Q: What does MACE-MPA-0 (machine-learned potential) give for TiAl3O6 (R3) (+2.25% (0001) biaxial strain, out-of-plane dimension fixed)?
A: The strain-induced change in total energy is 15.73 meV atom⁻¹ and the average of the two in-plane principal stresses (tension taken as positive) is 11.61 GPa.

Task: estimate the PBE+D3(BJ) result for VMoSe2Te2 (P3m1).
Answer: crystal density 7.126 g/cc, mean nearest-neighbour distance 2.570 Å, a-axis length 3.398 Å, length of lattice vector c 13.05 Å and average distance from the V site to its 6 nearest neighbors 2.580 Å

Task: estimate the DFT (PBE) result for CsCl-type MgPd (Pm-3m) (remark: doubtful; without LO-TO splitting).
Answer: top zone-centre optical mode 215 cm-1

Q: What does DFT (PBEsol) give for ordered Hf0.5Ti0.5O2 (C2/m) (remark: doubtful: it includes the strain energy of another functional's geometry)?
A: The formation enthalpy is -3.37 eV per atom.
In the lab, HfTiO4 (orthorhombic alpha-PbO2 type, disordered, Pbcn) shows a formation enthalpy of -2034 kJ/mol (powder, 298 K, oxide-melt solution calorimetry with tabulated oxide enthalpies).

Task: estimate the DFT-LDA result for SnGe2O6 (C2) (biaxially strained by -1% in the (010) plane) (remark: doubtful: it relaxed to a cell whose proportions differ from the given one's by over 8%).
Answer: CBM effective mass 0.33 m0

Q: What does PBE+D4 give for zinc-blende cadmium oxide?
A: The volume per atom is 16.7 Å^3/atom.
When CdO (Fm-3m) is measured, the volume is 12.94 Å³/atom (diffraction).

Task: estimate the DFT (PBE) result for CsTmCoS3 (Cmcm).
Answer: a-axis length 3.926 Å, lattice constant b 15.63 Å and length of lattice vector c 10.38 Å

Q: What does DFT (PBEsol) give for paraelectric lithium tantalate (uniaxial strain ε = -2% along [0001])?
A: The strain-induced change in total energy is 2.992 meV atom⁻¹ and the σ_uniaxial (tensile > 0) is -4.488 GPa.

Task: estimate the SevenNet-0+D3(BJ) (machine-learned potential) result for Sr2ZrHfO6 (Pmm2).
Answer: frequency of the lowest Γ-point optical mode (negative values denote imaginary frequencies) 43.94 cm-1

Q: What does SevenNet-0 (machine-learned potential) give for YPbPS (P4/mmm) (biaxially strained by -1.2% in the (001) plane) (remark: without LO-TO splitting)?
A: The top zone-centre optical mode is 212 cm-1.

Q: What does DFT (PBEsol) give for palladium silicide (P6_3/mmc) (under an applied pressure of 6 GPa)?
A: The volume per atom is 13.5 Å^3/atom.
Measurements on Pd2Si (P-62m) at ambient pressure find a volume of 13.94 Å³/atom (diffraction).

Q: What does HSE06@PBE give for Cs2KInI6 (Fm-3m) (biaxially strained by +2.4% in the (001) plane)?
A: The calculated smallest direct gap is 2.102 eV.